compound, space group, measured, theory, remark, result
KSn₂Cl₅, I4/mcm, -, DFT-r2SCAN, -, magnetic moment per atom 0.0 μB per atom
FeVMoO7, P2/m, -, DFT-PBE, -, volumetric mass density 1.57 g/cc; decomposition energy (negative if stable) 67 meV atom⁻¹; cohesive energy per atom 5.71 eV/atom
B₂F₄, P2₁/c, -, optB86b-vdW, -, magnetic moment per atom 0.0 μB per atom
Cs2ScVF6, I4/mmm, -, r2SCAN+U, -, maximum magnetic moment on an individual atom 2.55 μB; magnetic polarization J 0.00 T; magnetic energy difference ΔE = E_other − E_FM (lowest-energy other order) -1 meV per magnetic atom
Sr₂IrPtSn₂, Pmc2₁, -, DFT-r2SCAN, -, cell volume per atom 24 Å^3/atom
CsBa₇Ge₃Bi, Pm, -, DFT-HSE06, -, calculated minimum direct band gap 0.45 eV
V₂O₃, P1̄, "V2O3 (monoclinic, C2/c): ordered moment = 1.2 μB (for V, low-temperature insulating phase)", r2SCAN+U, -, maximum magnetic moment on an individual atom 1.44 μB; magnetic polarization J 0.00 T; magnetic energy difference ΔE = E_other − E_FM (lowest-energy other order) -12 meV per magnetic atom
LaTeBr, P4/nmm, -, DD-r2SCANH with spin-orbit coupling, -, calculated band gap 1.2 eV
HgIBr, P2₁2₁2₁, -, r2SCAN+rVV10, -, cell volume per atom 36 Å^3/atom
Ca₃AsBr₃, Pm3̄m, -, DFT-PBE, -, magnetic moment per atom 0.0 μB per atom
TlBa2PrCu2O7, P4/mmm, -, DFT-r2SCAN, -, formation energy per atom -2.0 eV/atom
CeB₄, P4/mbm, -, DFT-r2SCAN, the magnetic order is undecided, maximum magnetic moment on an individual atom 0.22 μB; magnetic polarization J 0.06 T; absolute value of the spin polarization at E_F 30 %; magnetic energy difference ΔE = E_other − E_FM (lowest-energy other order) 0.0 meV per magnetic atom
Gd4Ag9In3, I4/mmm, -, DFT-r2SCAN, -, B_0 79 GPa
CrTiO₃F, Cc, -, DFT-PBE, -, magnetic moment per atom 0.0 μB per atom
CaIrO3-type NaZnF₃, -, "NaZnF3 (Pnma): volume = 11.72 Å³/atom (293 K, diffraction)", DFT-r2SCAN, -, cell volume per atom 11 Å^3/atom
Cs2Zn3S4, C222, -, DFT-PBE, -, calculated minimum direct band gap 2.31 eV